Calculated properties

## SrAuBi (space group F-43m)
r2SCAN results
density of states N(E) averaged over approximately EF ± 0.4 eV: 0.128 states/eV per atom

## cubic Mn₁₁Si₅ (space group Pm-3m, cubic)
PBEsol results
remark: doubtful
density of states N(E) averaged over approximately EF ± 0.4 eV: 1.003 states/eV per atom
spin polarization near EF: 54.70 %
maximum site-projected spin moment: 2.182 μ_B

## hexagonal Mg₂CoAl₃ (space group P6₃/mmc, hexagonal), neutral antisite Mg on the Co sublattice (MgCo), supercell of 36 atoms
LDA results
density of states N(E) averaged over approximately EF ± 0.4 eV: 0.422 states/eV per atom

## rhombohedral RuMn₃S₆ (space group R-3, rhombohedral)
HSE06 results
remark: not the ground state
density of states N(E) averaged over approximately EF ± 0.4 eV: 0.263 states/eV per atom
spin polarization near EF: 88.36 %
maximum site-projected spin moment: 3.652 μ_B

## cubic ZrRhNiIn (space group F-43m, cubic), neutral Rh vacancy (VRh), supercell of 32 atoms
HSEsol results
density of states N(E) averaged over approximately EF ± 0.4 eV: 0.564 states/eV per atom

## La2Rh4AgSb3 (space group P-4m2)
vdW-DF3-opt2 results
remark: doubtful: the average over energy may be far from the value at the Fermi level itself, and can even change the other way
density of states N(E) averaged over approximately EF ± 0.4 eV: 0.643 states/eV per atom

## trigonal HfNiAuAl (space group P-3m1, trigonal), substitutional Sc impurity at the Hf site (ScHf), on 1 of 8 sublattice sites
r2SCAN results
density of states N(E) averaged over approximately EF ± 0.4 eV: 0.398 states/eV per atom

## Sr2Ga3Al (space group P-6m2)
BEEF-vdW results
density of states N(E) averaged over approximately EF ± 0.4 eV: 0.452 states/eV per atom

## tetragonal Y₂Pt₃AlGe₄ (space group P-4m2, tetragonal), substitutional Si impurity at the Ge site (SiGe) (site 3 of 3), on 1 of 16 sublattice sites
AM05 results
density of states N(E) averaged over approximately EF ± 0.4 eV: 0.288 states/eV per atom

## hexagonal W₂Cr₂CN₃ (space group P-6m2, hexagonal), substitutional Si impurity at the C site (SiC), on 1 of 4 sublattice sites
vdW-DF results
density of states N(E) averaged over approximately EF ± 0.4 eV: 0.564 states/eV per atom

## monoclinic Ta₂V₄RhNi (space group Pm, monoclinic)
r2SCAN results
density of states N(E) averaged over approximately EF ± 0.4 eV: 0.999 states/eV per atom
G_VRH: 101.9 GPa
E_Hill: 265.0 GPa
mixing enthalpy with respect to Pm-3 V₆RhNi and Pm-3 Ta₆RhNi: 34.80 meV/atom
Poisson's ratio (Hill): 0.300
longitudinal sound velocity vl (polycrystalline): 5.795 km/s

## cubic TiWMn₄ (space group F-43m, cubic), neutral H interstitial defect (Hᵢ), supercell of 24 atoms
MS-B86bl results
density of states N(E) averaged over approximately EF ± 0.4 eV: 1.240 states/eV per atom

## Sc2TiGa9 (space group P4/mmm), Si substituting for Ga (site 4 of 4), 1 in 18
PBEsol results
density of states N(E) averaged over approximately EF ± 0.4 eV: 0.423 states/eV per atom

## C38-type manganese aluminum germanide
LDA results
density of states N(E) averaged over approximately EF ± 0.4 eV: 0.626 states/eV per atom
spin polarization near EF: -32.29 %
maximum site-projected spin moment: 1.958 μ_B
experimental value: ordered moment = 1.4 μB (powder, for Mn, neutron diffraction)

## hexagonal ZrPtGe (space group P6₃mc, hexagonal), substitutional Al impurity at the Ge site (AlGe), on 1 of 12 sublattice sites
r2SCAN results
density of states N(E) averaged over approximately EF ± 0.4 eV: 0.153 states/eV per atom

## Y2Ir3NiAl4 (space group P-4m2)
LDA results
density of states N(E) averaged over approximately EF ± 0.4 eV: 0.572 states/eV per atom

## tetragonal In₃BiTe₄ (space group I4/mmm, tetragonal), neutral In vacancy (VIn) (site 2 of 2), supercell of 32 atoms
SG4 results
density of states N(E) averaged over approximately EF ± 0.4 eV: 0.427 states/eV per atom

## trigonal Nb₃Si₅C₈ (space group P3m1, trigonal)
HSE06 results
density of states N(E) averaged over approximately EF ± 0.4 eV: 0.245 states/eV per atom

## monoclinic HfZr₂NbZn₈ (space group Cm, monoclinic)
HSE06 results
density of states N(E) averaged over approximately EF ± 0.4 eV: 0.708 states/eV per atom

## A15-type V₃Ge, substitutional Rh impurity at the Ge site (Rh_Ge), on 1 of 8 sublattice sites
HSE12 results
density of states N(E) averaged over approximately EF ± 0.4 eV: 0.623 states/eV per atom

## tetragonal Y₂Pd₄Ga₃Ge (space group P-4m2, tetragonal), neutral Pd vacancy (VPd) (site 2 of 3), supercell of 30 atoms
HSEsol results
density of states N(E) averaged over approximately EF ± 0.4 eV: 0.395 states/eV per atom

## hexagonal Hf₃Rh₃Ni₂B (space group P-62m, hexagonal), neutral antisite Ni on the Hf sublattice (NiHf), supercell of 27 atoms
BEEF-vdW results
density of states N(E) averaged over approximately EF ± 0.4 eV: 0.517 states/eV per atom

## PdCuAl2 (space group P4/mmm), Pt substituting for Cu, 1 in 8
r2SCAN results
density of states N(E) averaged over approximately EF ± 0.4 eV: 0.206 states/eV per atom

## TiNbMo6 (space group Amm2), neutral Ti-on-Mo antisite (site 1 of 4), 32-atom cell
HISS results
density of states N(E) averaged over approximately EF ± 0.4 eV: 0.621 states/eV per atom